DFT results

With r2SCAN meta-GGA, we obtain for Ca3WN4 in Pmn21 a calculated minimum direct band gap with spin-orbit coupling of 3.13 eV. With r2SCAN meta-GGA, we obtain for monoclinic Au<sub>2</sub>MgF<sub>8</sub> in P2<sub>1</sub>/c a calculated minimum direct band gap with spin-orbit coupling of 2.45 eV. Calculations on SnTaF7 in P21/m with r²SCAN+rVV10 yield a calculated minimum direct band gap with spin-orbit coupling of 4.44 eV. Calculations on tetragonal Al<sub>2</sub>TeSe<sub>2</sub> in I4<sub>1</sub>md with r²SCAN+rVV10 yield a calculated minimum direct band gap with spin-orbit coupling of 2.86 eV. With r2SCAN meta-GGA, we obtain for Mg2OsH6 in Fm-3m a calculated minimum direct band gap with spin-orbit coupling of 3.67 eV. With r²SCAN+rVV10, we obtain for CdZnTeSe in I212121 a calculated minimum direct band gap with spin-orbit coupling of 0.95 eV. Calculations on trigonal TaSrSbO<sub>6</sub> in P-31c with r2SCAN meta-GGA yield a calculated minimum direct band gap with spin-orbit coupling of 3.84 eV. Calculations on cubic Hg<sub>3</sub>MgSe<sub>4</sub> in P-43m with r²SCAN+rVV10 yield a calculated minimum direct band gap with spin-orbit coupling of 0.19 eV. With r2SCAN meta-GGA, we obtain for monoclinic SnGe<sub>4</sub>O<sub>9</sub> in C2 a calculated minimum direct band gap with spin-orbit coupling of 3.97 eV. Calculations on tetragonal PtLa<sub>2</sub>SrO<sub>5</sub> in P4/mbm with r2SCAN meta-GGA yield a calculated minimum direct band gap with spin-orbit coupling of 2.93 eV. With r²SCAN+rVV10, we obtain for monoclinic BiLaS<sub>3</sub> in P2<sub>1</sub>/m a calculated minimum direct band gap with spin-orbit coupling of 1.01 eV. With r2SCAN meta-GGA, we obtain for TlInS2 in R-3m a calculated minimum direct band gap with spin-orbit coupling of 1.55 eV. Measurements on TlInS2 (layered, C2/c) find a smallest direct gap of 2.58 eV (10 K, absorption and reflection spectroscopy). With r²SCAN+rVV10, we obtain for monoclinic Zn<sub>2</sub>Cd<sub>2</sub>Te<sub>3</sub>Se in C2 a calculated minimum direct band gap with spin-orbit coupling of 1.10 eV. With r²SCAN+rVV10, we obtain for Cs2LiScI6 in P-3m1 a calculated minimum direct band gap with spin-orbit coupling of 2.39 eV. With r²SCAN+rVV10, we obtain for triclinic CsGeTaS<sub>5</sub> in P-1 a calculated minimum direct band gap with spin-orbit coupling of 1.23 eV. With r2SCAN meta-GGA, we obtain for orthorhombic SnRhAgS<sub>4</sub> in Imma a calculated minimum direct band gap with spin-orbit coupling of 1.32 eV. Calculations on orthorhombic PbIBr (lead bromide iodide) in Pnma with r²SCAN+rVV10 yield a calculated minimum direct band gap with spin-orbit coupling of 2.24 eV.